Simulation summary

## magnesium zinc oxide Mg3ZnO4 [P3m1], uniaxial strain ∥ [0001]: +2%
PBEsol results
atomic volume: 12.0 Å³/atom

## intermetallic CaPd2Sn [R-3m]
LDA (VWN)+SOC results
theoretical band gap: 0.00 eV

## SnPb4S4Se [R-3m], (0001) in-plane biaxial strain of +1%
HISS results
theoretical band gap: 0.59 eV

## Rb2H2Se [C2/c]
r²SCAN results
crystallographic density Dx: 3.210 g/cm3
mean NN distance: 2.311 angstrom
lattice parameter a: 10.00 angstrom
b-axis lattice constant: 5.697 angstrom
c-axis length: 9.787 angstrom
∠(a, c) of the conventional cell: 110.8 deg

## Al3Hg3S3IBr2 [P31m]
optB88-vdW results
incompressibility: 21 GPa

## Mg4N2ClI [R-3m]
r²SCAN results
hole eff. mass (directional harmonic avg.): 0.366 m_0

## 15R-zinc sulfide, uniaxial strain ∥ [1-100]: -3%
DSH results
theoretical smallest direct gap: 3.958 eV
experiment: unstrained ZnS (cubic, F-43m): band gap = 3.8 eV (single crystal)

## iron germanide Fe3Ge [Fm-3m], uniaxial strain ∥ [111]: -1.2%
PBEsol results
atomic volume: 11.1 Å³/atom
experiment: unstrained Fe3Ge (P63/mmc): volume = 12.21 Å³/atom (diffraction)

## zirconium niobium sulfide ZrNb3S8 [P-3m1]
rVV10 results
remark: without LO-TO splitting
highest optical phonon frequency at Γ: 362 cm⁻¹

## GeSiO4 [I-4]
HSE06 results
theoretical band gap: 6.83 eV

## AtBr3 [Cmc21]
rev-vdW-DF2 results
lowest zone-center optical phonon frequency (negative if imaginary): 29.41 cm⁻¹

## CuNiSn4 [R-3m]
BEEF-vdW results
electronic density of states near the Fermi level (within about 0.2 eV): 0.410 states/eV per atom